1. LaIrSbO6 (P312): SevenNet-l3i5 (machine-learned potential) (remark: without LO-TO splitting) highest Γ-point phonon frequency 633 1/cm
2. tetragonal CoCu2Pb2O2S2 (I4/mmm): MACE-MPA-0 (machine-learned potential) (remark: doubtful: it relaxed to a cell whose proportions differ from the given one's by over 8%; without LO-TO splitting) highest Γ-point phonon frequency 414 1/cm
3. trigonal Mg2SnS4 (magnesium tin sulfide) (P-3m1): MACE-MPA-0 (machine-learned potential) (remark: without LO-TO splitting) highest Γ-point phonon frequency 370 1/cm; vs experiment: Mg2SnS4 (Pnma): highest zone-centre phonon 400 cm⁻¹ (Raman)
4. orthorhombic CsRbMgH4 (cesium rubidium magnesium hydride) (Cmcm): DFT (PBEsol) (remark: without LO-TO splitting) highest Γ-point phonon frequency 1172 1/cm
5. tetragonal intermetallic TiFe2Ga5 (I4/mmm): PET-OMat-S (machine-learned potential) (remark: without LO-TO splitting) highest Γ-point phonon frequency 257 1/cm
6. Li3CuF6 (R3): SevenNet-0 (machine-learned potential) (remark: without LO-TO splitting) highest Γ-point phonon frequency 410 1/cm
7. ScNi2 (Fd-3m), at 10 GPa: AM05 (remark: without LO-TO splitting) highest Γ-point phonon frequency 399 1/cm
8. tetragonal intermetallic Pt5Li (P4/mmm): PET-OMat-S (machine-learned potential) (remark: without LO-TO splitting) highest Γ-point phonon frequency 398 1/cm
9. Ba4Ta2O9 (P63/m), +2.4% uniaxial strain along [1-100], other dimensions held: DFT (PBEsol) (remark: without LO-TO splitting) highest Γ-point phonon frequency 773 1/cm
10. rhombohedral SrPbSTe (R3m): DFT-LDA (remark: without LO-TO splitting) highest Γ-point phonon frequency 192 1/cm
11. Mn2V3GaS8 (R-3m): MACE-MPA-0 (machine-learned potential) (remark: not the ground state; without LO-TO splitting) highest Γ-point phonon frequency 330 1/cm
12. trigonal TaVCS2 (P3m1): rVV10 (remark: without LO-TO splitting) highest Γ-point phonon frequency 567 1/cm
13. cubic intermetallic AgCd (Pm-3m), (001) plane strained biaxially by +1.5%: PET-OMat-S (machine-learned potential) (remark: without LO-TO splitting) highest Γ-point phonon frequency 122 1/cm
14. dhcp Al (P63/mmc), +0.75% biaxial strain in the (0001) plane: DFT-LDA (remark: without LO-TO splitting) highest Γ-point phonon frequency 322 1/cm
15. NbAg8 (I4/mmm): SevenNet-0 (machine-learned potential) (remark: without LO-TO splitting) highest Γ-point phonon frequency 167 1/cm
16. cubic intermetallic Au2CoSn (Fm-3m): DFT (PBEsol) (remark: not the ground state; without LO-TO splitting) highest Γ-point phonon frequency 140 1/cm
17. rhombohedral BiSbSeTe2 (R3m): rVV10 (remark: without LO-TO splitting) highest Γ-point phonon frequency 163 1/cm
18. K2PdNiH6 (P-3m1): MACE-MPA-0 (machine-learned potential) (remark: without LO-TO splitting) highest Γ-point phonon frequency 1381 1/cm
19. tetragonal RbZn4As3 (rubidium zinc arsenide) (P4/mmm), (001) plane strained biaxially by -0.5%: DFT (PBEsol) (remark: without LO-TO splitting) highest Γ-point phonon frequency 228 1/cm
20. tetragonal SrAg6Si2 (strontium silver silicide) (P4/mmm): DFT (PBEsol) (remark: without LO-TO splitting) highest Γ-point phonon frequency 379 1/cm
21. HT-PtTiGe (Pnma): DFT (PBEsol) (remark: without LO-TO splitting) highest Γ-point phonon frequency 305 1/cm
22. tetragonal CaCoPdGe2 (calcium cobalt palladium germanide) (I-4m2): DFT (PBEsol) (remark: without LO-TO splitting) highest Γ-point phonon frequency 262 1/cm
23. trigonal HfTi3Bi2P2 (hafnium titanium bismuth phosphide) (P3m1): DFT (PBEsol) (remark: without LO-TO splitting) highest Γ-point phonon frequency 414 1/cm
24. Zn2SnHfO6 (R3): SevenNet-l3i5 (machine-learned potential) (remark: without LO-TO splitting) highest Γ-point phonon frequency 698 1/cm